DFT results

PBE gives rhombohedral BiAlO3 a lattice constant a of 5.422 Å, a lattice constant c of 13.46 Å, a density of 8.255 g/cm³, a mean distance to the nearest neighbour of 1.985 Å, a shortest distance from O to its first shell of neighbours of 1.896 Å and a longest distance from O to its first shell of neighbours of 1.998 Å. When BiAlO3 (R3c) is measured, a = 5.375, c = 13.391 Å (powder) and the density is 8.201 g/cm³ (perovskite, from unit-cell volume).
PET-MAD-S 1.6 (machine-learned potential) predicts that NbSTe (#164) (P3m1 ordered phase, 25% dissimilar pairs) (remark: doubtful: it includes the strain energy of another functional's geometry) has an energy relative to the P-6m2 order with 30% unlike pairs of -19.05 meV/atom.
EAM (force field) predicts that TiCu (#187) (at p = 7.5 GPa) (remark: doubtful: it relaxed to a cell whose proportions differ from the given one's by over 8%) has a volume of 14 Å³/atom. As measured, TiCu (P4/mmm) at ambient pressure has a volume of 14.08 Å³/atom (diffraction).
PET-OMAD-S (machine-learned potential) gives KSrHfBiO6 (F-43m) (+1.5% biaxial strain in the (001) plane) a volume of 14 Å³/atom.
PBE gives TaSiC2 (#156) ((0001) in-plane biaxial strain of +1.5%, no out-of-plane cell relaxation) (remark: doubtful) a density of states within about 0.4 eV of the Fermi level of 0.193 states/eV per atom.
PBE predicts that zinc telluride (#216) has a volume of 29 Å³/atom. In experiments on it, the volume is 28.08 Å³/atom (diffraction).
LDA predicts that a 2D sheet of bismuth sulphide (biaxially strained in plane by -1%) has an electron affinity of 5.4 eV.
MACE-MPA-0 (machine-learned potential) predicts that rhombohedral elemental bismuth (#166) (-1.5% uniaxial strain parallel to [1-100]) has a volume of 37 Å³/atom. As measured, unstrained Bi (R-3m) has a volume of 35.38 Å³/atom (diffraction).
PET-MAD-S 1.6 (machine-learned potential) predicts that strontium nitride fluoride (#166) has a volume of 19 Å³/atom.
PBE gives MgSb2O6 (P42/mnm) (-1.5% biaxial strain in the (001) plane) a volume of 11 Å³/atom. In experiments on unstrained MgSb2O6 (P42/mnm), the volume is 10.97 Å³/atom (diffraction).
r2SCAN gives K3Cl2I (#187) (at p = 6 GPa) a computed smallest direct gap of 4.106 eV.
HSE06@PBE gives InB5N6 (#155) a computed band gap of 4.5 eV.
rev-vdW-DF2 predicts that Heusler LiPd2Ge (Fm-3m) has a volume of 14 Å³/atom.
r2SCAN predicts that rock-salt terbium(III) nitride has a net magnetic moment of 3.0 μB/atom. In experiments on TbN (Fm-3m), the saturation moment per atom is 3.15 μB (0 K).
MACE-MPA-0 (machine-learned potential) gives ditantalum pentoxide (#65) a volume of 14 Å³/atom. Experiment gives Ta2O5 (Pmmm) a volume of 12.73 Å³/atom (diffraction).
PET-OMAD-S (machine-learned potential) predicts that MoPb2 (#180) has a lowest optical phonon at the zone centre (negative if imaginary) of 40.02 cm⁻¹.